Simulation summary

Compound & Space group & Case & Theory & Remark & Result & measured \\
\hline
orthorhombic strontium hydride & - & - & diffusion Monte Carlo on cohesion (with LDA's fixed nodes, against r²SCAN) & - & diffusion Monte Carlo correction to the cohesive energy -0.05 eV/atom & - \\
chalcopyrite ZnSiP2 & I-42d & - & r²SCAN & - & net magnetic moment μ 0.0 μB per atom & - \\
O₂SeSm₂ & P3̄m1 & - & r²SCAN & 4f moments left out & net magnetic moment μ 0.0 μB per atom & - \\
CaRh3B2 & P6/mmm & (21-31) surface & r²SCAN & - & specific surface energy 2.0 J/m2 & - \\
Ga₃Mn & Pm3̄m & double counting: fixed, bands: pbesol, kelvin: 600 & PBEsol+DMFT at 600 K with a fixed double counting & - & percentage of magnetic-ion-derived states at the poorer edge of the DMFT gap E_g, reported as 0 if E_g is zero or set by a wide band 0.00 %; mean long-time local moment on manganese in dynamical mean-field theory 3.26 μ_B & - \\
full-Heusler Co₂FeSi & - & (211) facet & r²SCAN & - & workfunction 4.3 eV & - \\
TbAgGa2 & Cmcm & (010) surface & r²SCAN & - & workfunction 4.3 eV & - \\
tiemannite (mercuric selenide) & - & - & derived from ABINIT (r²SCAN) and from the RPA on formation and cohesion (on r²SCAN's orbitals) & - & formation energy difference (RPA − DFT) 0.017 eV/atom & - \\
RbSr2Nb3O10 & P4/mmm & - & HSE06 & - & enthalpy of formation -2.9 eV/atom & - \\
Ga₅NiRh₆ & Immm & - & r²SCAN & - & net magnetic moment μ 0.0 μB per atom & - \\
Ca₂O₆SiTi & Fm3̄m & - & HSE06 & - & calculated E_g (direct) 4.08 eV & - \\
As₂K₄Zn & R3̄m & - & HSE06 & - & calculated E_g (direct) 1.49 eV & - \\
GaSb₃Ti₅ & P6₃/mcm & - & r²SCAN & - & enthalpy of formation -0.6 eV/atom & - \\
LiTe₂V & C2/m & - & r²SCAN+rVV10 & - & enthalpy of formation -0.8 eV/atom & - \\
L12 scandium trialuminide & Pm3̄m & - & r²SCAN & - & bulk modulus K 94 GPa & bulk modulus 91.5 GPa (L12 ordered cubic, 298 K) \\
CoAl2 & Fd-3m & (100) surface, no spin & r²SCAN & - & specific surface energy 1.9 J/m2 & - \\
AsS₃Sc₄ & I4/mmm & - & r²SCAN+rVV10 & - & shear modulus μ 63 GPa; elastic modulus 157.2 GPa & - \\
Ag₃NaO₂ & Ibam & - & r²SCAN & - & net magnetic moment μ 0.0 μB per atom & - \\
wolframite-type iron(II) tungstate & - & - & HSE06 & - & average volume per atom 11 Å^3/atom & volume 11.13 Å³/atom (diffraction) \\
Ca₂Cu₃Si₅ & Ibam & - & HSE06 & - & calculated bandgap 0.0 eV & - \\
Ga₄HoTi₂ & I4/mmm & no spin & r²SCAN & - & density ρ 7.35 g/cc; N(E_F) 0.677 per eV per atom & - \\
palmierite-type Ba₃Nb₂O₈ & - & (112̄3) facet & r²SCAN & - & specific surface energy 0.7 J/m2 & - \\
Co₄K₁₀O₉ & P1 & - & HSE06 & - & calculated bandgap 2.9 eV & - \\
CaCu₃O₁₂Sn₄ & Im3̄ & - & r²SCAN+U+rVV10 & - & average volume per atom 11 Å^3/atom & - \\
AlMnPt & P6₃/mmc & (101̄3) facet & r²SCAN & - & specific surface energy 1.6 J/m2 & - \\
Fe₂Ta & P6₃/mmc & - & r²SCAN & - & bulk modulus K 194 GPa & - \\
Ca₂IP & R3̄m & - & AMSET (on r²SCAN's bands) & - & μ_e in the photovoltaic cell 26.5 cm²/(V s); μ_h in the photovoltaic cell 4.2 cm²/(V s) & - \\
BaO₃Sr₂ & Immm & - & r²SCAN & - & calculated bandgap 2.9 eV & - \\
Ni₂Sb₃ & R3̄c & - & PBEsol+DMFT at 600 K with a fixed double counting, paramagnetic & - & paramagnetic DMFT band gap 0.0 eV; effective mass enhancement from dynamical mean-field theory 1.13; Sommerfeld coefficient γ per formula unit from DMFT 5.8 mJ/(mol K²); largest DMFT instantaneous on-site magnetic moment (z component) 0.96 μ_B; largest persistent on-site moment along one axis in the paramagnetic DMFT solution 0.05 μ_B & - \\
NaSbSnTe₃ & P3m1 & - & r²SCAN+rVV10 & - & density ρ 5.68 g/cc; ΔE vs. competing phases 0 meV/atom; E_coh 2.93 eV/atom & - \\
Se₆Ti₃V & R3̄ & - & r²SCAN & - & average volume per atom 21 Å^3/atom & - \\
CuCr2S4 & Fd-3m & - & PBEsol+DMFT at 600 K with a fixed double counting & - & percentage of magnetic-ion-derived states at the poorer edge of the DMFT gap E_g, reported as 0 if E_g is zero or set by a wide band 0.00 % & - \\